First-principles data

- cubic perovskite F$_3$MgRb: DFT (r2SCAN) volume 13.3 Å³ per atom
- wurtzite OZn [#186], -0.75% biaxial strain in the (0001) plane: DFT-PBE volume 12.3 Å³ per atom; vs observed: unstrained OZn (P63mc): volume = 11.80 Å³/atom (diffraction)
- defect chalcopyrite CdIn2Se4 [I-4], +2.4% biaxial strain in the (100) plane: PET-OMAD-S (machine-learned potential) volume 28.7 Å³ per atom
- orthorhombic CoIr$_2$Si$_6$ [#71]: PET-OMat-S (machine-learned potential) volume 14.7 Å³ per atom